Compound  Space group  Method  Remark  Volume [Å³/atom]  experiment
anatase TiO2  I41/amd  DFT (LDA)  -  11.0  volume 11.37 Å³/atom (298 K, diffraction)
D024 HfPd3  P63/mmc  r2SCAN0  -  15.6  volume 15.57 Å³/atom (diffraction)
CsSbSe2  P2_1/c  DFT (r2SCAN)  -  37.0  volume 35.65 Å³/atom (diffraction)
CHf2In MAX phase  -  vdW-DF3-opt2  -  17.4  -
uvarovite garnet Ca3Cr2O12Si3  -  optB86b-vdW  -  10.9  volume 10.79 Å³/atom (diffraction)
Ba3Er2P4S16  Pbcn  BEEF-vdW  -  26.0  volume 24.56 Å³/atom (293 K, diffraction)
W18O49  P2/m  optB86b-vdW  -  13.3  volume 13.16 Å³/atom (diffraction)
beta-GeS2  -  DFT (PBE)  it relaxed far from the starting structure  31.8  volume 25.78 Å³/atom (diffraction)
pyrite-type OsSe2  -  PBE0  -  17.5  volume 17.52 Å³/atom (diffraction)
Ag  -  r2SCAN+D3  -  16.9  volume 17.05 Å³/atom (293 K, diffraction)
Li2Pd3B  P4332  SCAN  -  12.8  volume 12.83 Å³/atom (diffraction)
perovskite F3KMg  Pm-3m  RPBE  -  14.2  volume 12.70 Å³/atom (diffraction)